Relaxed structures from a DFT study of interstitial Fe in InSb (F-43m)

They can include metastable forms and reference structures, such as a clean host or a free molecule. Learned potentials proposed many of the starting structures, and made any amorphous part.

A periodic cell (FeIn27Sb27, charge +1, atomic moments summing to 2.9 μB), relaxed in r2SCAN+rVV10 with forces of up to 0.10 eV/Å left:
55
Lattice="9.7811 0 -9.7811 0 9.7811 -9.7811 9.7811 9.7811 0" pbc="T T T"
Sb 17.914 17.896 -17.95
Sb 11.386 11.37 -17.941
Sb 14.578 14.693 -17.909
In 16.235 13.018 -16.337
Sb 11.381 8.108 -14.706
Sb 8.151 11.37 -14.708
Sb 14.636 11.365 -14.72
Sb 17.901 14.621 -14.723
Sb 11.369 14.667 -14.671
Sb 14.687 17.954 -14.645
In 9.753 9.73 -13.074
In 13.019 13.011 -13.092
In 16.272 16.231 -13.077
In 3.283 9.823 -13.015
Sb 11.385 4.858 -11.453
Sb 8.153 8.06 -11.465
Sb 11.407 11.35 -11.474
Sb 14.645 8.109 -11.445
Sb 17.901 11.379 -11.439
Sb 14.643 14.618 -11.446
Sb 8.152 14.65 -11.433
Sb 11.432 17.951 -11.394
Sb 4.989 11.458 -11.334
In 12.971 3.258 -9.769
In 9.771 6.463 -9.788
In 16.26 6.507 -9.781
In 6.515 9.606 -9.807
In 13.032 9.75 -9.809
In 19.525 9.765 -9.799
In 9.82 12.994 -9.848
In 16.281 13.009 -9.809
In 13.015 16.235 -9.816
Fe 6.559 13.061 -9.683
Sb 8.132 4.841 -8.175
Sb 4.85 8.07 -8.163
Sb 11.362 8.154 -8.192
Sb 8.105 11.362 -8.242
Sb 14.653 11.379 -8.184
Sb 11.38 14.629 -8.173
In 3.234 9.727 -6.554
In 16.286 9.762 -6.556
In 13.028 13.005 -6.559
In 9.776 3.243 -6.537
In 6.516 6.467 -6.543
In 9.782 9.774 -6.495
In 9.753 16.259 -6.548
In 12.961 6.621 -6.448
Sb 4.854 4.865 -4.921
Sb 8.103 8.138 -4.922
Sb 11.412 11.408 -4.89
In 6.549 3.267 -3.346
In 3.232 6.493 -3.289
In 9.796 6.599 -3.276
In 6.486 9.76 -3.282
In 9.74 13.01 -3.286

A periodic cell (FeIn27Sb27, atomic moments summing to 2.2 μB), relaxed in r2SCAN+rVV10:
55
Lattice="9.7811 0 -9.7811 0 9.7811 -9.7811 9.7811 9.7811 0" pbc="T T T"
In 13.073 13.05 -19.524
In 16.316 16.307 -19.527
Sb 11.458 11.388 -17.933
Sb 14.682 14.693 -17.897
Sb 17.972 17.924 -17.932
In 9.787 6.531 -16.269
In 6.593 9.771 -16.316
In 13.079 9.795 -16.276
In 9.81 12.983 -16.338
In 16.314 13.058 -16.272
In 13.053 16.314 -16.253
Sb 11.419 8.177 -14.662
Sb 11.394 14.652 -14.681
Sb 14.711 17.963 -14.666
Sb 14.68 11.437 -14.638
Sb 8.114 11.478 -14.564
Sb 17.931 14.696 -14.641
In 9.779 3.278 -13.024
In 6.514 6.534 -13.002
In 13.016 6.577 -12.97
In 3.296 9.807 -13.034
In 9.815 9.794 -13.011
In 16.314 9.795 -13.033
In 13.058 13.09 -13.009
In 9.809 16.306 -13.029
Sb 11.42 4.877 -11.374
Sb 8.167 8.159 -11.391
Sb 14.705 8.176 -11.372
Sb 4.904 11.424 -11.371
Sb 11.438 11.438 -11.386
Sb 17.969 11.392 -11.414
Sb 8.18 14.701 -11.371
Sb 11.461 17.928 -11.414
Sb 14.727 14.649 -11.343
In 6.606 3.204 -9.75
In 3.296 6.523 -9.76
In 9.823 6.539 -9.769
In 0.037 9.775 -9.778
In 6.553 9.796 -9.757
In 13.072 9.802 -9.757
In 9.799 13.049 -9.751
Sb 8.138 4.969 -8.085
Sb 4.908 8.172 -8.136
Sb 11.439 8.165 -8.118
Sb 8.163 11.43 -8.12
Sb 11.411 14.706 -8.133
Sb 14.62 11.482 -8.049
Fe 7.14 2.647 -7.077
In 6.5 6.575 -6.453
In 9.801 9.798 -6.503
In 3.217 3.342 -6.437
Sb 8.179 8.173 -4.86
Sb 11.41 11.429 -4.854
Sb 4.865 4.956 -4.821
In 6.485 3.338 -3.179

A periodic cell (FeIn27Sb27, atomic moments summing to 2.1 μB), relaxed in r2SCAN+rVV10 with forces of up to 0.13 eV/Å left:
55
Lattice="9.7811 0 -9.7811 0 9.7811 -9.7811 9.7811 9.7811 0" pbc="T T T"
Sb 14.792 14.698 -18.055
Sb 11.451 11.467 -17.963
Sb 17.988 17.951 -17.976
In 13.14 9.998 -16.234
In 13.238 16.113 -16.184
Sb 18.076 14.694 -14.78
Sb 11.49 8.24 -14.705
Sb 8.184 11.44 -14.698
Sb 14.713 18.006 -14.706
Sb 14.645 11.819 -14.628
Sb 11.402 14.612 -14.523
Fe 13.975 14.391 -13.991
In 16.156 16.066 -13.254
In 9.61 9.601 -13.107
In 16.247 9.996 -13.125
In 12.603 12.7 -12.662
Sb 7.985 7.923 -11.509
Sb 14.718 8.233 -11.485
Sb 8.221 14.678 -11.465
Sb 11.449 4.933 -11.437
Sb 4.94 11.436 -11.44
Sb 17.977 11.468 -11.446
Sb 14.485 14.57 -11.415
Sb 11.44 17.99 -11.433
Sb 11.128 11.008 -11.146
In 6.529 9.715 -9.858
In 9.784 6.543 -9.799
In 3.296 6.617 -9.778
In 16.318 13.071 -9.836
In 9.731 13.036 -9.722
In 13.102 9.612 -9.635
Sb 8.149 4.904 -8.164
Sb 8.168 11.297 -8.171
Sb 14.696 11.429 -8.191
Sb 11.472 14.675 -8.215
Sb 4.888 8.24 -8.105
Sb 11.49 7.944 -8.018
In 6.583 0.037 -6.582
In 0.139 6.587 -6.59
In 6.658 13.098 -6.641
In 3.308 3.287 -6.546
In 9.826 3.298 -6.549
In 6.548 6.57 -6.544
In 9.862 9.724 -6.527
Sb 4.917 4.934 -4.916
Sb 8.108 8.246 -4.891
Sb 11.452 11.43 -4.936
In 3.288 0.048 -3.277
In 0.068 3.29 -3.292
In 6.547 3.295 -3.297
In 3.288 6.568 -3.282
In 9.775 6.63 -3.284
In 6.602 6.588 -0.12
In 0.033 0.055 -0.022
In 3.303 3.295 -0.045

A periodic cell (FeIn27Sb27, atomic moments summing to 2.4 μB), relaxed in r2SCAN+rVV10 with forces of up to 0.13 eV/Å left:
55
Lattice="9.7811 0 -9.7811 0 9.7811 -9.7811 9.7811 9.7811 0" pbc="T T T"
In 16.316 16.31 -19.534
Sb 11.44 11.472 -17.872
Sb 14.701 14.626 -17.946
Sb 17.943 17.975 -17.93
In 13.123 16.322 -16.359
In 9.875 13.174 -16.223
Sb 14.815 17.943 -14.768
Sb 11.404 8.119 -14.68
Sb 14.681 11.348 -14.702
Sb 17.965 14.602 -14.71
Sb 8.22 11.484 -14.646
Sb 11.537 14.816 -14.527
In 9.763 9.74 -13.057
In 13.025 12.903 -13.057
In 16.369 16.274 -13.116
In 6.486 13.007 -13.037
Fe 13.072 16.66 -13.03
In 13.033 19.443 -13.046
Sb 14.57 14.73 -11.523
Sb 11.42 4.873 -11.406
Sb 8.149 8.109 -11.421
Sb 14.68 8.127 -11.405
Sb 4.862 11.338 -11.437
Sb 11.388 11.345 -11.395
Sb 17.869 11.483 -11.427
Sb 8.107 14.613 -11.371
Sb 11.29 17.927 -11.3
In 6.483 3.386 -9.816
In 9.794 6.51 -9.78
In 6.504 9.733 -9.804
In 13.06 9.757 -9.774
In 3.277 13.011 -9.802
In 9.766 12.983 -9.783
In 9.713 0.168 -9.718
In 12.954 16.282 -9.742
Sb 4.875 8.104 -8.175
Sb 8.142 11.344 -8.162
Sb 14.658 11.481 -8.207
Sb 8.171 4.907 -8.132
Sb 11.426 8.141 -8.148
Sb 11.376 14.605 -8.133
In 6.602 0.172 -6.594
In 6.511 6.51 -6.52
In 3.248 9.731 -6.546
In 9.789 9.755 -6.515
In 6.523 12.984 -6.534
In 13.034 13.016 -6.493
In 9.765 16.296 -6.544
Sb 4.886 4.879 -4.886
Sb 8.139 8.146 -4.889
Sb 11.435 11.343 -4.867
In 0.032 3.231 -3.263
In 3.259 6.508 -3.255
In 9.675 6.522 -3.187
In 6.521 9.762 -3.249

A periodic cell (FeIn27Sb27, charge +1, atomic moments summing to 2.9 μB), relaxed in r2SCAN+rVV10 with forces of up to 0.11 eV/Å left:
55
Lattice="9.7811 0 -9.7811 0 9.7811 -9.7811 9.7811 9.7811 0" pbc="T T T"
In 16.31 16.308 -19.552
Sb 14.684 14.639 -17.957
Sb 11.44 11.443 -17.901
Sb 17.93 17.95 -17.931
In 19.553 16.306 -16.31
Sb 11.407 8.131 -14.674
Sb 14.688 11.373 -14.693
Sb 17.954 14.635 -14.69
Sb 14.733 17.913 -14.729
Sb 8.191 11.45 -14.645
Sb 11.494 14.736 -14.586
In 6.593 6.519 -13.078
In 9.779 9.755 -13.049
In 13.045 12.924 -13.039
Fe 13.056 16.448 -13.022
In 13.037 19.498 -13.042
Sb 14.601 14.72 -11.482
Sb 11.415 4.88 -11.418
Sb 8.151 8.147 -11.401
Sb 14.674 8.132 -11.412
Sb 4.876 11.363 -11.428
Sb 11.393 11.372 -11.394
Sb 17.899 11.444 -11.435
Sb 8.123 14.635 -11.394
Sb 11.343 17.913 -11.354
In 6.512 3.311 -9.787
In 9.791 6.51 -9.79
In 6.524 9.783 -9.781
In 13.054 9.756 -9.78
In 9.783 13.031 -9.781
In 9.733 0.115 -9.729
In 3.22 6.528 -9.713
Sb 4.902 8.15 -8.153
Sb 11.4 8.15 -8.155
Sb 8.151 11.407 -8.153
Sb 14.647 11.444 -8.183
Sb 8.158 4.907 -8.147
Sb 11.395 14.64 -8.13
In 6.573 0.118 -6.563
In 13.081 6.529 -6.593
In 3.255 3.245 -6.496
In 9.812 3.315 -6.5
In 6.514 6.51 -6.515
In 3.251 9.753 -6.522
In 9.78 9.782 -6.524
In 6.52 13.031 -6.523
Sb 4.887 4.882 -4.89
Sb 8.149 8.15 -4.904
Sb 11.424 11.364 -4.88
In 0.026 3.242 -3.265
In 6.494 3.243 -3.258
In 3.261 6.512 -3.261
In 6.524 9.758 -3.251
In 9.702 6.519 -3.224
In 3.267 3.243 -0.028

A periodic cell (FeIn64Sb64, charge +2, atomic moments summing to 3.6 μB), relaxed in r2SCAN+rVV10:
129
Lattice="-13.0415 0 13.0415 0 13.0415 13.0415 -13.0415 13.0415 0" pbc="T T T"
In -3.27 3.264 0.01
In -6.495 6.515 0.026
In -0.062 0.066 0.061
In -9.788 9.772 0.094
In -3.262 0.007 3.259
In -6.511 3.263 3.251
In -0.013 3.265 3.27
In -9.774 6.502 3.278
In -3.26 6.5 3.262
In -13.042 9.768 3.274
In -6.521 9.764 3.277
In -9.789 13.024 3.274
Sb -4.895 4.885 4.894
Sb -8.155 8.142 4.894
Sb -11.414 11.395 4.894
Sb -14.669 14.663 4.893
In -6.46 0.067 6.458
In -9.78 3.267 6.523
In -3.25 3.265 6.509
In -6.525 6.513 6.521
In -0.019 6.52 6.498
In -16.289 9.769 6.521
In -9.783 9.769 6.526
In -3.285 9.764 6.512
In -13.046 13.025 6.518
In -6.527 13.028 6.524
In -9.792 16.265 6.513
Sb -11.414 8.139 8.149
Sb -11.414 14.649 8.149
Sb -8.154 4.887 8.152
Sb -4.898 8.142 8.151
Sb -14.67 11.395 8.15
Sb -8.152 11.4 8.15
Sb -17.917 14.678 8.172
Sb -14.66 17.932 8.162
In -9.784 0.048 9.777
In -13.04 3.267 9.782
In -6.528 3.264 9.777
In -16.286 6.503 9.787
In -9.783 6.517 9.78
In -3.282 6.501 9.771
In -19.471 9.775 9.774
In -13.037 9.769 9.78
In -6.529 9.769 9.78
In -0.104 9.77 9.779
In -16.29 13.023 9.776
In -9.782 13.023 9.78
In -3.278 13.025 9.784
In -13.051 16.265 9.771
In -6.514 16.266 9.79
In -9.786 19.429 9.78
Sb -11.411 4.887 11.408
Sb -14.668 8.142 11.408
Sb -8.152 8.139 11.412
Sb -17.919 11.415 11.434
Sb -11.412 11.4 11.411
Sb -4.896 11.396 11.41
Sb -8.15 14.65 11.412
Sb -21.184 14.664 11.421
Sb -14.677 14.655 11.414
Sb -17.936 17.918 11.416
Sb -11.431 17.882 11.43
Sb -14.691 21.153 11.427
In -9.785 3.265 13.036
In -13.041 6.513 13.037
In -6.525 6.512 13.038
In -16.284 9.764 13.044
In -9.783 9.769 13.034
In -3.278 9.769 13.04
In -19.555 13.043 13.05
In -13.038 13.028 13.036
In -6.519 13.026 13.043
In -16.302 16.29 13.037
In -9.771 16.266 13.049
In -13.045 19.533 13.042
Sb -14.669 4.886 14.667
Sb -11.412 8.142 14.665
Sb -17.923 8.159 14.681
Sb -21.173 11.416 14.684
Sb -14.672 11.411 14.667
Sb -8.152 11.396 14.667
Sb -24.433 14.677 14.685
Sb -17.928 14.668 14.677
Sb -11.416 14.657 14.673
Sb -4.894 14.663 14.668
Sb -21.189 17.92 14.668
Sb -14.675 17.917 14.672
Sb -8.162 17.93 14.662
Sb -17.932 21.175 14.672
Sb -11.429 21.153 14.687
Sb -14.677 24.421 14.675
In -9.791 6.503 16.282
In -13.05 9.764 16.279
In -6.523 9.77 16.285
In -16.304 13.028 16.3
In -9.778 13.026 16.285
In -19.567 16.29 16.302
In -13.04 16.29 16.299
In -16.303 19.548 16.301
Sb -14.678 8.159 17.925
Sb -17.939 11.41 17.931
Sb -11.439 11.419 17.912
Sb -21.19 14.656 17.928
Sb -14.68 14.668 17.924
Sb -8.174 14.676 17.917
Sb -24.441 17.93 17.942
Sb -17.932 17.918 17.93
Sb -11.419 17.921 17.932
Sb -21.178 21.156 17.914
Sb -14.674 21.175 17.93
Sb -17.927 24.422 17.926
In -9.777 9.779 19.463
In -13.053 13.044 19.551
In -16.305 16.29 19.564
In -19.563 19.535 19.559
In -13.041 19.554 19.564
Sb -14.692 11.418 21.164
Sb -17.931 14.657 21.187
Sb -11.425 14.668 21.178
Sb -21.175 17.884 21.173
Sb -14.672 17.921 21.185
Sb -24.398 21.213 21.244
Sb -17.918 21.155 21.175
Sb -21.182 24.425 21.183
Fe -22.808 22.931 22.841
Sb -14.686 14.675 24.428
Sb -17.942 17.93 24.44
Sb -21.242 21.205 24.403
Sb -24.463 24.417 24.457

A periodic cell (FeIn64Sb64, charge +1, atomic moments summing to 2.8 μB), relaxed in r2SCAN+rVV10:
129
Lattice="-13.0415 0 13.0415 0 13.0415 13.0415 -13.0415 13.0415 0" pbc="T T T"
In -6.515 6.518 0.002
In -9.793 6.534 3.279
Sb -4.902 4.946 4.908
Sb -8.157 8.17 4.889
Sb -11.402 11.406 4.879
Sb -14.651 14.641 4.874
Fe -5.821 2.535 5.826
In -13.052 6.528 6.532
In -6.546 6.568 6.549
In -9.784 9.791 6.527
In -13.014 13.032 6.518
In -16.216 16.295 6.517
In -9.833 3.304 6.571
Sb -14.651 11.39 8.123
Sb -8.159 4.914 8.164
Sb -11.414 8.159 8.151
Sb -4.887 8.172 8.159
Sb -8.149 11.416 8.151
Sb -17.965 14.692 8.211
Sb -11.407 14.672 8.15
Sb -14.67 17.946 8.17
In -9.792 0.016 9.794
In -13.057 3.269 9.795
In -6.563 3.301 9.832
In -16.305 6.518 9.788
In -9.795 6.543 9.798
In -3.277 6.532 9.791
In -19.555 9.774 9.787
In -13.039 9.778 9.792
In -6.527 9.791 9.787
In -16.247 13.002 9.777
In -9.781 13.041 9.78
In -13.032 16.299 9.782
Sb -11.41 4.89 11.414
Sb -14.675 8.148 11.413
Sb -8.149 8.158 11.418
Sb -17.927 11.418 11.403
Sb -11.41 11.416 11.411
Sb -4.882 11.409 11.405
Sb -21.204 14.672 11.432
Sb -14.669 14.678 11.409
Sb -8.152 14.672 11.407
Sb -17.93 17.942 11.429
Sb -11.407 17.935 11.409
Sb -14.667 21.191 11.409
In -13.036 6.525 13.038
In -22.817 9.78 13.042
In -16.297 9.785 13.04
In -9.791 9.779 13.041
In -3.261 9.775 13.037
In -19.552 13.046 13.043
In -13.038 13.042 13.042
In -6.52 13.036 13.018
In -16.301 16.3 13.047
In -9.782 16.299 13.034
In -3.264 16.292 13.027
In -13.039 19.561 13.04
In -13.041 26.077 13.04
In -9.79 3.266 13.056
In -6.53 6.524 13.051
Sb -14.65 4.857 14.651
Sb -17.931 8.15 14.673
Sb -11.412 8.149 14.676
Sb -21.182 11.409 14.665
Sb -14.666 11.414 14.669
Sb -8.126 11.394 14.655
Sb -4.88 14.649 14.655
Sb -24.45 14.66 14.67
Sb -17.927 14.671 14.675
Sb -11.407 14.678 14.675
Sb -21.194 17.931 14.677
Sb -14.664 17.928 14.668
Sb -8.172 17.949 14.672
Sb -17.925 21.183 14.668
Sb -11.41 21.193 14.668
Sb -14.669 24.443 14.666
In -16.243 6.526 16.249
In -6.518 16.305 16.225
In -9.785 6.516 16.303
In -19.555 9.789 16.303
In -13.036 9.788 16.299
In -22.811 13.038 16.297
In -16.295 13.042 16.299
In -9.773 13.008 16.257
In -26.065 16.291 16.303
In -19.561 16.301 16.302
In -13.044 16.3 16.307
In -16.299 19.552 16.299
In -19.566 22.792 16.295
In -13.041 22.819 16.301
In -16.3 26.066 16.294
Sb -14.666 8.15 17.934
Sb -17.926 11.416 17.93
Sb -11.401 11.42 17.932
Sb -21.187 14.668 17.93
Sb -14.673 14.673 17.934
Sb -24.451 17.926 17.935
Sb -17.929 17.928 17.93
Sb -11.429 17.944 17.936
Sb -21.196 21.183 17.934
Sb -14.669 21.184 17.924
Sb -17.915 24.414 17.913
Sb -8.208 14.698 17.972
In -16.299 9.788 19.557
In -9.786 9.772 19.556
In -19.559 13.041 19.561
In -13.041 13.046 19.557
In -22.816 16.297 19.559
In -16.302 16.303 19.564
In -26.079 19.558 19.558
In -19.561 19.554 19.561
In -16.297 22.793 19.563
In -19.56 25.978 19.562
Sb -14.662 11.409 21.186
Sb -17.928 14.669 21.19
Sb -11.432 14.674 21.21
Sb -21.19 17.927 21.191
Sb -14.678 17.934 21.197
Sb -24.451 21.186 21.191
Sb -17.935 21.184 21.196
Sb -21.216 24.439 21.216
In -13.038 9.779 22.818
In -16.297 13.037 22.813
In -19.56 16.297 22.817
In -22.815 19.561 22.82
Sb -14.672 14.662 24.452
Sb -17.936 17.927 24.453
Sb -21.188 21.188 24.456
Sb -24.451 24.446 24.453

A periodic cell (FeIn27Sb27, charge +2, atomic moments summing to 3.5 μB), relaxed in r2SCAN+rVV10:
55
Lattice="9.7811 0 -9.7811 0 9.7811 -9.7811 9.7811 9.7811 0" pbc="T T T"
In 9.793 9.791 -19.539
Sb 17.941 17.887 -17.956
Sb 11.426 11.384 -17.907
Sb 14.686 14.639 -17.935
In 9.784 6.527 -16.269
In 6.615 9.762 -16.305
In 9.806 13.004 -16.279
In 16.293 13.025 -16.281
Sb 11.421 8.14 -14.662
Sb 14.672 11.399 -14.664
Sb 11.414 14.644 -14.651
Sb 17.904 14.682 -14.675
Sb 14.627 17.87 -14.699
Sb 8.162 11.4 -14.635
In 9.792 16.297 -13.053
In 6.558 6.526 -12.955
In 9.805 9.761 -13.031
In 6.55 13.044 -13.009
In 13.059 13.026 -13.04
In 9.713 3.353 -12.938
In 3.267 9.809 -12.914
Sb 11.463 4.879 -11.382
Sb 14.69 8.138 -11.424
Sb 8.176 8.167 -11.371
Sb 4.947 11.416 -11.361
Sb 11.411 11.415 -11.418
Sb 17.913 11.386 -11.378
Sb 8.175 14.686 -11.399
Sb 14.648 14.664 -11.393
Sb 11.397 17.911 -11.396
In 6.562 3.325 -9.758
In 3.268 6.533 -9.758
In 9.769 6.473 -9.785
In 13.01 9.73 -9.838
In 3.269 13.004 -9.75
In 9.775 13.019 -9.79
In 6.535 9.756 -9.723
Sb 11.413 8.117 -8.17
Sb 14.625 11.368 -8.169
Sb 11.372 14.682 -8.174
Sb 8.178 4.88 -8.088
Sb 4.895 8.133 -8.123
Sb 8.153 11.423 -8.137
In 13.005 6.442 -6.565
In 9.759 9.736 -6.569
In 3.264 3.395 -6.515
In 6.542 6.537 -6.501
In 3.274 9.765 -6.5
Fe 13.62 10.435 -5.818
Sb 4.935 4.898 -4.852
Sb 8.166 8.158 -4.873
Sb 11.343 11.418 -4.891
In 3.268 6.523 -3.256
In 6.522 9.784 -3.264
In 6.502 6.5 -0.007

A periodic cell (FeIn27Sb27, charge +2, atomic moments summing to 3.5 μB), relaxed in r2SCAN+rVV10 with forces of up to 0.12 eV/Å left:
55
Lattice="9.7811 0 -9.7811 0 9.7811 -9.7811 9.7811 9.7811 0" pbc="T T T"
Sb 14.648 14.653 -17.97
Sb 11.388 11.379 -17.932
Sb 17.908 17.922 -17.934
In 13.016 9.79 -16.289
In 16.244 13.111 -16.267
In 13.05 16.237 -16.27
In 19.521 16.302 -16.306
Sb 11.415 8.102 -14.677
Sb 8.08 11.411 -14.701
Sb 14.651 11.397 -14.663
Sb 11.335 14.658 -14.681
Sb 14.629 17.938 -14.682
Sb 17.93 14.676 -14.643
In 9.758 9.773 -13.165
In 13.041 13.118 -13.088
In 16.241 16.317 -13.065
In 13.027 6.512 -12.993
In 16.288 9.798 -13.019
In 19.538 13.03 -13.02
Sb 11.399 4.86 -11.403
Sb 8.175 8.102 -11.355
Sb 14.647 8.167 -11.409
Sb 4.861 11.409 -11.437
Sb 11.418 11.379 -11.386
Sb 17.918 11.406 -11.396
Sb 8.093 14.712 -11.443
Sb 14.658 14.674 -11.384
Sb 11.385 17.925 -11.398
Fe 9.024 10.528 -10.507
In 16.267 6.547 -9.779
In 19.534 9.77 -9.777
In 3.229 13.005 -9.775
In 16.292 13.034 -9.781
In 9.765 13.198 -9.792
In 13.023 16.318 -9.781
In 9.809 6.458 -9.724
In 13.05 9.74 -9.716
In 6.399 9.791 -9.734
Sb 8.124 4.864 -8.135
Sb 4.869 8.113 -8.1
Sb 11.424 8.095 -8.113
Sb 8.19 11.394 -8.093
Sb 14.652 11.427 -8.146
Sb 11.43 14.682 -8.109
In 3.259 3.249 -6.489
In 9.757 3.221 -6.537
In 6.54 6.507 -6.491
In 9.833 9.726 -6.465
In 16.26 9.756 -6.548
Sb 4.861 4.912 -4.882
Sb 8.123 8.167 -4.875
Sb 11.401 11.422 -4.868
In 6.489 3.273 -3.269
In 9.761 6.55 -3.26
In 13.002 9.762 -3.251

A periodic cell (FeIn27Sb27, charge +1, atomic moments summing to 2.9 μB), relaxed in r2SCAN+rVV10:
55
Lattice="9.7811 0 -9.7811 0 9.7811 -9.7811 9.7811 9.7811 0" pbc="T T T"
Sb 14.671 14.666 -17.926
Sb 17.918 17.909 -17.903
Sb 11.353 11.395 -17.84
In 6.546 9.807 -16.28
In 13.047 9.754 -16.258
In 16.303 13.046 -16.294
Sb 14.664 11.424 -14.672
Sb 8.164 11.458 -14.66
Sb 17.921 14.689 -14.676
Sb 14.699 17.928 -14.675
Sb 11.391 8.159 -14.643
Sb 11.454 14.735 -14.625
In 9.777 3.288 -13.044
In 6.53 6.528 -13.023
In 13.033 6.555 -13.015
In 9.78 9.819 -13.026
In 16.286 9.797 -13.036
In 13.046 13.045 -13.026
Sb 5.004 11.407 -11.46
Sb 11.4 4.908 -11.414
Sb 8.171 8.153 -11.416
Sb 14.673 8.17 -11.399
Sb 11.422 11.422 -11.4
Sb 17.926 11.43 -11.428
Sb 8.206 14.735 -11.368
Sb 14.694 14.66 -11.407
Sb 11.509 17.981 -11.317
Fe 2.816 10.471 -10.25
In 6.53 3.253 -9.765
In 13.035 3.316 -9.79
In 9.797 6.549 -9.775
In 16.286 6.532 -9.772
In 6.558 9.749 -9.761
In 13.05 9.799 -9.768
In 9.796 13.04 -9.77
In 3.306 6.457 -9.729
In 19.476 9.808 -9.743
Sb 8.14 4.927 -8.171
Sb 8.144 11.426 -8.15
Sb 4.897 8.156 -8.133
Sb 11.42 8.17 -8.147
Sb 14.688 11.411 -8.137
Sb 11.413 14.657 -8.123
In 3.28 3.252 -6.512
In 9.756 3.4 -6.461
In 0.017 6.523 -6.505
In 6.543 6.539 -6.49
In 13.056 6.545 -6.53
In 9.781 9.796 -6.534
Sb 4.859 4.932 -4.894
Sb 8.159 8.192 -4.878
Sb 11.388 11.435 -4.901
In 3.296 0.054 -3.336
In 6.588 3.413 -3.295
In 9.808 6.605 -3.237

A periodic cell (FeIn27Sb27, charge +2, net moment 4 μB), relaxed in HSE06 with forces of up to 0.12 eV/Å left:
55
Lattice="9.7811 0 -9.7811 0 9.7811 -9.7811 9.7811 9.7811 0" pbc="T T T"
Sb 11.456 11.432 -17.909
Sb 14.69 14.646 -17.947
Sb 17.932 17.913 -17.932
Sb 11.412 8.125 -14.671
Sb 14.69 11.37 -14.694
Sb 17.942 14.644 -14.694
Sb 14.691 17.924 -14.699
Sb 8.177 11.433 -14.627
Sb 11.463 14.693 -14.621
In 6.606 6.518 -13.054
In 9.79 9.744 -13.051
In 13.041 12.905 -13.041
Fe 13.069 16.425 -13.011
Sb 14.629 14.669 -11.456
Sb 11.417 4.884 -11.422
Sb 14.67 8.128 -11.415
Sb 8.154 8.158 -11.395
Sb 4.903 11.402 -11.399
Sb 11.39 11.368 -11.393
Sb 17.911 11.427 -11.45
Sb 8.137 14.642 -11.392
Sb 11.378 17.921 -11.398
In 9.803 6.514 -9.804
In 13.056 9.749 -9.791
In 6.531 9.785 -9.772
In 9.783 13.025 -9.783
In 9.715 0.111 -9.703
In 6.566 3.259 -9.733
In 3.247 6.52 -9.698
Sb 11.393 8.161 -8.162
Sb 8.152 11.414 -8.15
Sb 14.632 11.428 -8.17
Sb 8.159 4.941 -8.144
Sb 4.906 8.159 -8.149
Sb 11.39 14.646 -8.143
In 6.6 0.114 -6.588
In 13.055 6.523 -6.612
In 3.256 3.268 -6.503
In 9.761 3.267 -6.544
In 0.004 6.517 -6.517
In 6.498 6.516 -6.503
In 3.25 9.746 -6.512
In 9.775 9.783 -6.529
In 6.517 13.027 -6.521
Sb 4.883 4.885 -4.886
Sb 8.141 8.161 -4.911
Sb 11.398 11.404 -4.905
In 3.26 0.052 -3.26
In 0.016 3.264 -3.263
In 6.5 3.266 -3.258
In 3.262 6.51 -3.261
In 9.687 6.516 -3.252
In 6.512 9.75 -3.25
In 3.263 3.267 -0.021
In 6.517 6.52 -0.006

A periodic cell (FeIn27Sb27, charge +1, net moment 3 μB), relaxed in HSE06:
55
Lattice="9.7811 0 -9.7811 0 9.7811 -9.7811 9.7811 9.7811 0" pbc="T T T"
In 9.795 9.783 -19.538
In 13.057 13.049 -19.52
In 16.308 16.295 -19.528
Sb 11.428 11.405 -17.91
Sb 14.682 14.678 -17.898
Sb 17.955 17.918 -17.916
In 9.788 6.521 -16.262
In 13.077 9.797 -16.278
In 9.88 13.07 -16.263
In 16.316 13.056 -16.269
In 13.056 16.311 -16.281
In 16.31 19.461 -16.258
Sb 11.436 8.16 -14.67
Sb 8.132 11.433 -14.585
Sb 14.687 11.428 -14.644
Sb 11.433 14.711 -14.615
Sb 17.936 14.684 -14.637
Sb 14.655 17.929 -14.612
In 9.772 3.274 -13.006
In 6.544 6.535 -13.004
In 13.044 6.558 -12.998
In 9.855 9.77 -13.005
In 16.318 9.799 -13.026
In 13.064 13.051 -13.016
In 9.781 16.333 -13.001
Sb 11.44 4.879 -11.397
Sb 8.169 8.175 -11.39
Sb 14.712 8.16 -11.388
Sb 4.902 11.429 -11.369
Sb 11.43 11.448 -11.375
Sb 17.942 11.413 -11.379
Sb 8.173 14.692 -11.373
Sb 14.655 14.714 -11.386
Sb 11.43 17.954 -11.389
In 6.525 3.304 -9.823
In 9.861 6.56 -9.805
In 6.549 9.806 -9.755
In 13.063 9.775 -9.793
In 3.259 6.554 -9.732
In 9.789 13.058 -9.738
Sb 8.174 4.97 -8.122
Sb 4.913 8.178 -8.136
Sb 11.439 8.18 -8.115
Sb 8.162 11.432 -8.118
Sb 14.632 11.444 -8.072
Sb 11.416 14.694 -8.121
Fe 7.236 2.547 -7.183
In 6.524 6.576 -6.474
In 9.799 9.81 -6.498
In 3.233 3.325 -6.436
Sb 8.177 8.182 -4.863
Sb 4.902 4.939 -4.85
Sb 11.406 11.435 -4.849
In 3.269 0.044 -3.225
In 6.497 3.319 -3.191
